With MACE-MPA-0 (machine-learned potential), we obtain for Nb3Mo2VC2N4 [Cm] a lowest optical phonon at the zone centre (negative if imaginary) of 85.24 cm⁻¹. With PBEsol, we obtain for Sc3CoAg2 [P4/mmm] (+2.25% biaxial strain in the (001) plane, other dimensions held) a mean distance to the nearest neighbour of 2.852 Å, a shortest distance from Co to its first shell of neighbours of 2.747 Å and a longest distance from Co to its first shell of neighbours of 2.747 Å. With HSE06+D3(BJ), we obtain for Hf3TiS8 [R-3m] a calculated smallest direct gap of 1.377 eV. Calculations on Ni<sub>4</sub>Au<sub>3</sub> [I4/mmm] (spins ferromagnetic) with r2SCAN yield a formation energy of 0.10 eV/atom. With r2SCAN, we obtain for YZnAl [Imm2] a formation energy of -0.53 eV/atom. With r2SCAN, we obtain for a sheet of SnS2 (+3% biaxial strain in its plane) an ionization energy of 7.31 eV. With PBEsol, we obtain for HfMoN2 [P4/mmm] a density of 11.83 g/cm³, a mean distance to the nearest neighbour of 2.193 Å, a lattice constant a of 3.101 Å, a lattice constant c of 4.417 Å and a mean distance from the Hf site to its 6 nearest neighbours of 2.198 Å. With PBEsol, we obtain for PdAuIn3 [P2/m] a formation energy of -0.34 eV/atom. With PBEsol, we obtain for CuTa<sub>3</sub>Nb<sub>2</sub>Ru<sub>6</sub> [P4mm] a formation energy of -0.23 eV/atom. With HSE06, we obtain for MgAs4O8 [P-1] (remark: doubtful: a label or description may not fit the structure that was computed) a volume of 15.4 Å³/atom. Experiment gives Ag3AsSe3 (R3c) a formation enthalpy of -101.8 kJ/mol (powder, 298 K, EMF with solid electrolyte). With LDA, we obtain for Ag<sub>3</sub>AsSe<sub>3</sub> [R3c] (remark: doubtful: it includes the strain energy of another functional's geometry) a formation energy of 0.03 eV/atom. With PBEsol, we obtain for Ti<sub>8</sub>SnGeN<sub>4</sub>O<sub>2</sub> [Imm2] (-3.6% biaxial strain in the (001) plane) a density of states within about 0.4 eV of the Fermi level of 0.474 states/eV per atom, an energy relative to the unstrained cell of 38.41 meV/atom and a mean in-plane stress, positive in tension of -15.48 GPa. Calculations on GeZr<sub>3</sub>O<sub>8</sub> [P-4m2] with LDA yield a calculated smallest direct gap of 0.988 eV. Calculations on Sn<sub>2</sub>Si<sub>5</sub>C<sub>4</sub>Ge<sub>3</sub> [R3m] (at 0.5 GPa) with LDA yield a density of states within about 0.4 eV of the Fermi level of 0.190 states/eV per atom. With r2SCAN, we obtain for Ta7Mo [R-3m] (+3.6% uniaxial strain along [1-100]) a lattice constant a of 4.746 Å, a lattice constant c of 22.64 Å, a density of 15.78 g/cm³, a mean distance to the nearest neighbour of 2.795 Å, a shortest distance from Mo to its first shell of neighbours of 2.765 Å and a longest distance from Mo to its first shell of neighbours of 2.933 Å. Calculations on W<sub>3</sub>Co<sub>2</sub>Al<sub>3</sub> [P-62m] (-1.2% biaxial strain in the (11-20) plane) with PBEsol yield a density of states within about 0.2 eV of the Fermi level of 0.654 states/eV per atom, an energy relative to the unstrained cell of 3.335 meV/atom and a mean in-plane stress, positive in tension of -2.919 GPa.